## Nb4Co6SiGe (P-6m2), 2 + 2 superlattice
GGA-PBEsol results
mean atomic volume: 13 Å³/atom

## SrNiCu2 (R3m)
PET-OMat-S (machine-learned potential) results
mean atomic volume: 19 Å³/atom

## Zr2Ir3Ni3 (Pmmm)
GGA-PBEsol results
mean atomic volume: 14 Å³/atom

## AlGa (C2/m), periodic 4/4 multilayer
PET-MAD-S 1.6 (machine-learned potential) results
mean atomic volume: 18 Å³/atom

## NbAsP (Cm)
r²SCAN+SOC results
mean atomic volume: 17 Å³/atom

## TiNbAl2 (P4/mmm), periodic 2/2 multilayer
GGA-PBEsol results
mean atomic volume: 16 Å³/atom

## CuAl2-type Cr2B
r²SCAN+rVV10 results
mean atomic volume: 9 Å³/atom
expt.: volume 9.67 Å³/atom (diffraction)

## GeS2 (I-42d)
WC results
mean atomic volume: 23 Å³/atom
expt.: volume 22.88 Å³/atom (diffraction)

## NbSeS (P3m1), periodic 2/2 multilayer
GFN1-xTB (tight binding) results
mean atomic volume: 16 Å³/atom

## Ta6WIr5 (Cmmm)
HISS results
mean atomic volume: 16 Å³/atom

## BaCaAg4 (Pmmm), 1 + 1 superlattice
r2SCAN meta-GGA results
mean atomic volume: 27 Å³/atom

## BaCaSi4 (P6/mmm), periodic 2/2 multilayer
optPBE-vdW results
mean atomic volume: 23 Å³/atom

## LaZrCo2SiGe (P2/c), periodic 2/2 multilayer
r2SCAN meta-GGA results
mean atomic volume: 18 Å³/atom

## YLu (P-3m1), periodic 2/2 multilayer
r2SCAN meta-GGA results
mean atomic volume: 31 Å³/atom

## Fe6RuIr (P-3m1), periodic 2/2 multilayer
SevenNet-0 (machine-learned potential) results
mean atomic volume: 12 Å³/atom

## D022 NbAl3
r2SCAN meta-GGA results
mean atomic volume: 16 Å³/atom

## CdHgTe2 (P4/nmm), periodic 4/4 multilayer
r2SCAN meta-GGA results
mean atomic volume: 28 Å³/atom

## hexagonal TaB2
HSE06 hybrid DFT results
mean atomic volume: 9 Å³/atom
expt.: volume 8.81 Å³/atom (diffraction)

## Ga4Se4TeS (Imm2), periodic 1/1 multilayer
SevenNet-0 (machine-learned potential) results
mean atomic volume: 30 Å³/atom

## SrCaMg4In2O2 (P4/mmm), periodic 2/2 multilayer
GGA-PBEsol results
mean atomic volume: 19 Å³/atom

## BaSrAg4Al2 (C2/m), periodic 2/2 multilayer
r2SCAN meta-GGA results
mean atomic volume: 25 Å³/atom

## VCoNiSi3 (R3m)
HSE06 hybrid DFT results
mean atomic volume: 13 Å³/atom

## AgAuIn4 (P-3m1), 4 + 4 superlattice
HSE06 hybrid DFT results
mean atomic volume: 23 Å³/atom

## A15 V3Pt (Pm-3n)
HSE06 hybrid DFT results
mean atomic volume: 14 Å³/atom
expt.: volume 13.95 Å³/atom (diffraction)

## Ta2WTi (P4/mmm)
r²SCAN+SOC results
mean atomic volume: 17 Å³/atom

## LaPt4 (I4/mmm)
SevenNet-l3i5 (machine-learned potential) results
mean atomic volume: 20 Å³/atom

## Sc2SiSe (Cmcm)
SevenNet-l3i5 (machine-learned potential) results
mean atomic volume: 19 Å³/atom

## CdAt2 (I-42d)
r2SCAN meta-GGA results
mean atomic volume: 46 Å³/atom

## Yb2PdPtSb2 (P-4m2), periodic 1/1 multilayer
SevenNet-l3i5 (machine-learned potential) results
mean atomic volume: 24 Å³/atom

## Zr3N (R-3c)
SevenNet-l3i5 (machine-learned potential) results
mean atomic volume: 18 Å³/atom

## InSn (P-3m1), 4 + 4 superlattice
r2SCAN meta-GGA results
mean atomic volume: 27 Å³/atom

## Zr2Al (Cmcm)
HSE06 hybrid DFT results
mean atomic volume: 21 Å³/atom